Calculated properties

According to r2SCAN meta-GGA, MoMn2Ga (space group Fm-3m) (remark: doubtful) has a V/N of 14.4 Å^3/atom.
According to PET-OMAD-S (machine-learned potential), rhombohedral GeN2Zn (space group R-3m, No. 166) has a C11 of 122.0 GPa, a C12 of 40.21 GPa, a C13 of 72.57 GPa, a C33 of 375.6 GPa and a C44 of -88.76 GPa.
According to CAM-B3LYP, 3R-AgO2Sc has a computed E_gap of 6.80 eV. Measurements on it find an optical gap of 3.8 eV (powder, diffuse reflectance).
According to r2SCAN meta-GGA, cubic Mn4TiW (space group F-43m, No. 216) has a DOS near EF (about ±0.2 eV) of 1.419 states/eV per atom.